Q: What does PET-OMAD-S (machine-learned potential) give for ZrTiN2 [P-6m2] (+1.5% biaxial strain in the (0001) plane)?
A: The lowest zone-centre optic mode frequency (negative when imaginary) is 191.1 cm-1.

Task: estimate the DFT-PBE result for a two-dimensional structure of ZnGeCl6.
Answer: lowest zone-centre optic mode frequency (negative when imaginary) 61.13 cm-1

Task: estimate the PET-OMAD-S (machine-learned potential) result for AgPdAl2 [Fm-3m] (lattice fixed to that of LiPdAl2).
Answer: lowest zone-centre optic mode frequency (negative when imaginary) 121.3 cm-1

Task: estimate the MACE-MPA-0 (machine-learned potential) result for Ce3InO [Pm-3m].
Answer: lowest zone-centre optic mode frequency (negative when imaginary) 77.13 cm-1

Task: estimate the GFN1-xTB (tight binding) result for ordered W0.5Mo0.5SSe [P3m1] (biaxial ε∥ = +1%, (0001) plane).
Answer: lowest zone-centre optic mode frequency (negative when imaginary) 13.25 cm-1

Task: estimate the DFT-PBE result for NiAs-type manganese selenide (biaxial ε∥ = -2%, (0001) plane).
Answer: lowest zone-centre optic mode frequency (negative when imaginary) 96.02 cm-1

Q: What does DFT-PBE give for LaLuAl2O6 [I-42m]?
A: The lowest zone-centre optic mode frequency (negative when imaginary) is -155.1 cm-1.

Task: estimate the PET-OMat-S (machine-learned potential) result for B4NPSb2 [R3m].
Answer: lowest zone-centre optic mode frequency (negative when imaginary) -239.1 cm-1

Task: estimate the DFT-PBE result for antifluorite potassium hexachlorostannate.
Answer: lowest zone-centre optic mode frequency (negative when imaginary) -41.89 cm-1

Q: What does DFT-PBE give for ordered Mg0.5Zn0.5O [P-4m2] (biaxial ε∥ = +1.5%, (001) plane)?
A: The lowest zone-centre optic mode frequency (negative when imaginary) is 188.6 cm-1 and the average high-frequency dielectric constant is 3.792.

Task: estimate the DFT (LDA) result for rutile tin dioxide (under uniaxial strain of +1.5% in the [001] direction).
Answer: lowest zone-centre optic mode frequency (negative when imaginary) 102.1 cm-1

Task: estimate the DFT-r2SCAN result for NbWAl6 [P4/mmm] (external pressure of 4 GPa).
Answer: lowest zone-centre optic mode frequency (negative when imaginary) 131.1 cm-1

Q: What does DFT-PBE give for ordered InP0.4As0.6 [Imm2] (+2% biaxial strain parallel to (010), zero out-of-plane strain)?
A: The lowest zone-centre optic mode frequency (negative when imaginary) is 45.31 cm-1.

Task: estimate the PBEsol+D3 result for ordered In0.75Ga0.25Te [P3m1].
Answer: lowest zone-centre optic mode frequency (negative when imaginary) 17.48 cm-1

Task: estimate the PET-OMat-S (machine-learned potential) result for In3GaTe2Se2 [F222].
Answer: lowest zone-centre optic mode frequency (negative when imaginary) -49.69 cm-1

Q: What does SevenNet-l3i5 (machine-learned potential) give for IrAg2NiAl4 [Pmm2]?
A: The lowest zone-centre optic mode frequency (negative when imaginary) is 28.10 cm-1.

Q: What does EAM (force field) give for AlCu [Pmmn] (biaxial ε∥ = +2.4%, (010) plane) (remark: doubtful: it relaxed to a cell whose proportions differ from the given one's by over 8%)?
A: The lowest zone-centre optic mode frequency (negative when imaginary) is 104.7 cm-1.

Q: What does PET-OMat-S+D3(BJ) (machine-learned potential) give for ordered Hg0.5Zn0.5S [P3m1] (biaxial ε∥ = -3.6%, (0001) plane)?
A: The lowest zone-centre optic mode frequency (negative when imaginary) is 39.80 cm-1.

Task: estimate the DFT-PBE result for HgGaS2Cl [P2/m].
Answer: lowest zone-centre optic mode frequency (negative when imaginary) -52.50 cm-1

Task: estimate the MACE-MPA-0 (machine-learned potential) result for Ba3Fe2O5Se [P4/mmm].
Answer: lowest zone-centre optic mode frequency (negative when imaginary) 54.83 cm-1

Task: estimate the PET-OMat-S (machine-learned potential) result for YAlB2N4 [Pm].
Answer: lowest zone-centre optic mode frequency (negative when imaginary) 67.79 cm-1

Q: What does DFT-PBEsol give for HfZrCN [P4/mmm]?
A: The lowest zone-centre optic mode frequency (negative when imaginary) is 186.9 cm-1.

Q: What does SevenNet-0 (machine-learned potential) give for full-Heusler MnCo2Ge?
A: The lowest zone-centre optic mode frequency (negative when imaginary) is 86.60 cm-1.

Task: estimate the DFT-PBEsol result for BaFBr [P4/nmm] (on the lattice of BaFCl).
Answer: lowest zone-centre optic mode frequency (negative when imaginary) 78.33 cm-1, average high-frequency dielectric constant 3.539, zero-frequency electronic refractive index (directional average) 1.881 and optical birefringence (extraordinary minus ordinary) -0.025
In experiments on unstrained BaFBr (P4/nmm), the refractive index is 1.724 (powder, at 589 nm, along c, grain immersion in white light).

Task: estimate the DFT-PBEsol result for InAuSb2 [P-4m2].
Answer: lowest zone-centre optic mode frequency (negative when imaginary) 34.24 cm-1

Task: estimate the DFT-PBE result for CTa2 [P-3m1] (lattice fixed to that of CV2).
Answer: lowest zone-centre optic mode frequency (negative when imaginary) 170.6 cm-1

Q: What does SevenNet-l3i5 (machine-learned potential) give for W2CuPt [Pmm2]?
A: The lowest zone-centre optic mode frequency (negative when imaginary) is 31.21 cm-1.

Q: What does PET-OMat-S (machine-learned potential) give for hexagonal close-packed zinc (+2% [0001] uniaxial strain, lateral dimensions fixed) (remark: doubtful: it relaxed to a cell whose proportions differ from the given one's by over 8%)?
A: The lowest zone-centre optic mode frequency (negative when imaginary) is 54.49 cm-1.

Task: estimate the TPSS result for Al2AsSb [P-4m2].
Answer: lowest zone-centre optic mode frequency (negative when imaginary) 78.58 cm-1

Task: estimate the MACE-MPA-0 (machine-learned potential) result for Fe2GaB2 [Cmmm].
Answer: lowest zone-centre optic mode frequency (negative when imaginary) 132.4 cm-1

Task: estimate the DFT-PBEsol result for Ga2AlPAs2 [P3m1].
Answer: lowest zone-centre optic mode frequency (negative when imaginary) 55.40 cm-1

Q: What does DFT-PBE give for Si3P4 [P63]?
A: The lowest zone-centre optic mode frequency (negative when imaginary) is 65.56 cm-1.